Simulation summary

| Compound | Symmetry | Theory | Volume [Å³ per atom] | experimental value |
|---|---|---|---|---|
| barium metaniobate (BaNb2O6) | Pbam | r²SCAN | 13.9 | BaNb2O6 (P21/c): volume 13.86 Å³/atom (diffraction) |